Calculated properties

Y2Ir2Cu (Immm), -1.5% uniaxial strain along [010]
functional: DFT (r2SCAN)
mean density of states in a window of roughly ±0.2 eV centred on E_F: 0.580 states/eV per atom
ΔE vs. the undeformed cell: 1.830 meV atom⁻¹
uniaxial tensile stress (negative in compression): -2.005 GPa

Cs4Cu3Ag (Pmm2)
functional: HSEsol+SOC
mean atomic volume: 39 Å³ per atom

CuTi2As3 (P-4m2), at the lattice parameters of CuHf2As3
functional: PET-OMat-S (machine-learned potential)
remark: without LO-TO splitting
highest-frequency Γ mode without LO–TO splitting: 207 cm⁻¹

PdAgAl2 (P4/mmm)
functional: HSEsol
theoretical band gap: 0.0 eV

Zn5S4Te (P3m1)
functional: Stillinger-Weber (force field)
remark: without LO-TO splitting
highest-frequency Γ mode without LO–TO splitting: 453 cm⁻¹

ordered GaTa0.5Nb0.5O4 (Cm)
functional: SevenNet-l3i5+D3(BJ) (machine-learned potential)
bulk modulus B: 170 GPa

wolframite-type InVO4 (P2/c), +3% biaxial strain in the (001) plane
functional: r2SCAN+rVV10
theoretical band gap: 2.0 eV

ScRuNiSn (F-43m)
functional: DFT (r2SCAN)
theoretical band gap: 0.0 eV

Pd3Ir3GeSi2 (P-6)
functional: DFT (r2SCAN)
mean atomic volume: 14 Å³ per atom

ordered Zr0.5Ti0.5TaSi (Cm)
functional: r2SCAN+SOC
mean density of states in a window of roughly ±0.2 eV centred on E_F: 0.565 states/eV per atom

ordered Hf0.5Ti0.5Ir (Imma)
functional: DFT-PBEsol
mean atomic volume: 16 Å³ per atom

Al5NP4 (I-4)
functional: DFT (LDA)
theoretical direct gap E_g,dir: 1.441 eV

half-Heusler YPdSb (F-43m)
functional: optB86b-vdW
mean atomic volume: 23 Å³ per atom

ordered In0.5Al0.25Ga0.25Te (I-42m)
functional: DFT-PBEsol
mean atomic volume: 29 Å³ per atom

Cs2KInCl6 (R-3)
functional: DFT (r2SCAN)
maximum zone-centre vibrational frequency of the computational cell: 287.2 cm⁻¹

β-cristobalite SiO2 (I-42d), uniaxial strain ε = +2% along [110]
functional: mBEEF
mean atomic volume: 16 Å³ per atom
observed: unstrained SiO2 (P3221): volume 12.54 Å³/atom (diffraction)

TaNb3Se2 (P4mm), -1.5% biaxial strain in the (001) plane
functional: rVV10
mean density of states in a window of roughly ±0.2 eV centred on E_F: 0.754 states/eV per atom
ΔE vs. the undeformed cell: 8.578 meV atom⁻¹
mean in-plane stress (negative in compression): -4.406 GPa

PbMg4Te2Se3 (Cm)
functional: HSEsol+SOC
theoretical band gap: 2.2 eV

Pt2P3N (P2_1), uniaxial ε_[010] = -4.5%, ε_⊥ = 0
functional: LAK
theoretical band gap: 0.6 eV

MgCd3Se3Te (P3m1)
functional: v2-sregTM
hole eff. mass (directional harmonic avg.): 0.323 mₑ

K3AgCl4 (Cmmm)
functional: DFT-PBEsol
isotropic shear modulus μ (Hill approximation): 8.10 GPa
Young's modulus (Voigt–Reuss–Hill average): 21.06 GPa
Poisson's ratio ν_H in the Hill approximation: 0.299
polycrystalline P-wave velocity: 3.184 km s⁻¹
S-wave velocity of the polycrystalline material: 1.705 km s⁻¹

Ge2SiN4 (Fd-3m)
functional: hybrid DFT (HSE06)
theoretical band gap: 3.0 eV

ordered Sn0.25Si0.25Ge0.5 (R3m), ε_biax = +1.5% in the (0001) plane
functional: SevenNet-l3i5 (machine-learned potential)
mean atomic volume: 26 Å³ per atom

ScAl5N6 (P31m)
functional: DFT-PBEsol
ΔH_f: -1.5 eV/atom

ordered Ga0.8Al0.2Sb (Imm2)
functional: DFT-PBEsol
remark: doubtful: the gap is so narrow that the bands may be inverted
hole eff. mass (directional harmonic avg.): 0.046 mₑ

ordered Mg0.25Cd0.75Se0.5Te0.5 (Amm2)
functional: DFT (r2SCAN)
electron effective mass m*: 0.12 mₑ

SrMgSe2 (R3m)
functional: DFT (r2SCAN)
ΔH_f: -1.8 eV/atom

ordered In0.75Ga0.25As (Amm2)
functional: DFT-PBEsol
min. optical phonon freq. at Γ (imag. as negative): 39.94 cm⁻¹
isotropic average of the lattice thermal conductivity tensor at 300 K: 14.32 W/mK
average lattice thermal conductivity of the isotopically pure crystal at 300 K: 14.36 W/mK
observed: In0.75Ga0.25As (alloy, F-43m): thermal conductivity 0.08 W/(cm K) (polycrystal, 300 K)

Ba2SrLa3Ca6 (I4mm), ε_biax = +3% in the (110) plane
functional: DFT (r2SCAN)
mean atomic volume: 47 Å³ per atom

Sc2ZnO4 (R3m), external pressure of 12 GPa
functional: hybrid DFT (HSE06)
theoretical band gap: 4.5 eV

AuInSn (Ima2)
functional: vdW-DF-C09
mean atomic volume: 23 Å³ per atom

MgAgZn4Al6 (C2/m)
functional: hybrid DFT (HSE06)
mean density of states in a window of roughly ±0.4 eV centred on E_F: 0.277 states/eV per atom
maximum zone-centre vibrational frequency of the computational cell: 329.7 cm⁻¹